Computed values

Calculations on Co3IrSi8 (space group C2/m, No. 12) with GFN1-xTB (tight binding) yield an atomic volume of 14.4 Å3/atom.
With PBEsol, we obtain for ErYInCd (space group F-43m, No. 216) (in the unit cell of ErYHgCd) a theoretical band-gap energy of 0.00 eV.
Calculations on CV2 (space group P-3m1, No. 164) with r²SCAN yield an atomic volume of 10.8 Å3/atom. Experiment gives CV2 (Pbcn) a volume of 10.99 Å³/atom (diffraction).
Calculations on ordered Al0.75In0.25P (space group P-43m, No. 215) (+1% biaxial strain parallel to (001)) with PBEsol yield an atomic volume of 21.8 Å3/atom.